First-principles data

intermetallic HfCu6Ga6 in Immm by r2SCAN => plasma frequency 5.13 eV, rms Fermi velocity 7.99 ×10⁵ m/s, resistivity times mean free path 16.0 ×10⁻¹⁶ Ω m², lowest plasma frequency 4.94 eV, highest plasma frequency 5.33 eV, resistivity times mean free path along best axis 14.9 ×10⁻¹⁶ Ω m²
intermetallic Ba2Rh2Zn in Immm by r2SCAN => colour CIELAB (L*) 73, colour CIELAB (a*) 4, colour CIELAB (b*) -2, colour CIELAB (C*) 4
Fe2AuAl in I4/mmm by r2SCAN => field gradient Vzz (Fe) 3.78 ×10²¹ V/m², field gradient's asymmetry (Fe) 0.00, field gradient Vzz (Al) -0.66 ×10²¹ V/m², field gradient's asymmetry (Al) 0.00, quadrupole coupling size (Al) 2.33 MHz, highest NQR line (Al) 0.698 MHz
BaSbTe3 in P2_12_12_1 by r²SCAN+rVV10 => energy above hull 0.0 meV/atom, cohesive energy 3.44 eV/atom, density 6.00 g/cm³, formation energy with spin-orbit coupling -0.931 eV/atom
thallium mercury tin bromide (Tl2HgSnBr4) in C2/m by r²SCAN+rVV10 => mean Bader charge (Tl) 0.66 e, mean Bader charge (Hg) 0.02 e, mean Bader charge (Sn) 1.19 e, mean Bader charge (Br) -0.63 e
double perovskite LiSr2ReO6 in Fm-3m by r²SCAN shifted to the HSE06 gap => onset of direct absorption at 10 per μm 3.82 eV, direct absorption at 589 nm 0.00 per μm, efficiency of an ideal solar cell 0.5 μm thick by direct absorption 1.7 %
C14 FeBe2 by r2SCAN => permittivity at 633 nm (ε1) -2.2, permittivity at 633 nm (ε2) 23
intermetallic Ba2IrAuZn6 in Fm-3m by r2SCAN => plasma frequency 2.05 eV, rms Fermi velocity 3.09 ×10⁵ m/s, resistivity times mean free path 43.6 ×10⁻¹⁶ Ω m²
intermetallic Mg4HfIn7 in P-3m1 by r2SCAN => bulk modulus 54 GPa
calcium lanthanum antimonide (Ca2LaSb2) in P-3m1 by r²SCAN+rVV10 => mean interband ε2 from 800 to 2500 nm 5.6
NbIrSi in Pnma by r2SCAN => states at the Fermi level 0.19 per eV per atom
L12 LuPt3 in Pm-3m by r2SCAN => volume 16.6 Å³/atom; vs lab value: volume 16.33 Å³/atom (diffraction)
Cs3As2Br9 in P-3m1 by r²SCAN+rVV10 => band centre from the valence band top (filled shells, Br 4p) -1.85 eV
intermetallic Fe3RuIr12 in P4/mmm by r2SCAN => states at the Fermi level per eV per atom of its element (Fe 3d) 0.61, states at the Fermi level per eV per atom of its element (Ru 4d) 0.99, states at the Fermi level per eV per atom of its element (Ir 5d) 0.73
double perovskite Cs2NaErBr6 by r²SCAN+rVV10 => formation energy -2.11 eV/atom
Rb4KH5 in Immm by r²SCAN+rVV10 shifted to the HSE06 gap => refractive index at long wavelengths 1.61, electronic permittivity 2.60, refractive index at 589 nm 1.66, birefringence at long wavelengths 0.001, birefringence at 589 nm 0.001, Abbe number 17
CaGa2TeO6 in C2/c by r2SCAN => theoretical band gap 3.49 eV
intermetallic TaNb2Sn in P4/mmm by r2SCAN => absorption of a small sphere in water (400 to 700 nm) 11 μm²/μm³, absorption of a small sphere in water (700 to 1350 nm) 3.8 μm²/μm³
Rb3AuH4 in Pmmn by r2SCAN => hole mass (along a) 0.83 m_e, hole mass (along c) 2.7 m_e, hole mass (along b) 2.9 m_e
barium nickel ruthenium oxide (BaNiRuO6) in C2 by r2SCAN => mean spins with what they induce (Ni) 0.89 μB, mean spins with what they induce (Ru) 0.75 μB
intermetallic Y2Fe3Co in R-3m by r2SCAN => interband ε2 (3 eV) 13, interband ε2 (5 eV) 6.3
copper chromium oxide (Cu6CrO8) in Pm-3 by HSE06 => sizes of the largest moments within atomic spheres (Cr) 2.06 μB, sizes of the largest moments within atomic spheres (Cu) 0.68 μB, sizes of the largest moments within atomic spheres (O) 0.24 μB
Li2HgBr4 in I-4 by r²SCAN+rVV10 => distance to the next valence band 0.00 eV
intermetallic Nb2Rh3In in P4/mmm by r2SCAN => unscreened plasma energy of free electrons 5.59 eV, least unscreened plasma energy over polarisations 5.14 eV, lowest plasmon 12.32 eV, plasmonic quality −ε1/ε2 at 633 nm 0.00, sunlight absorbed by an opaque piece 38 %, daylight through a 10 nm film 16 %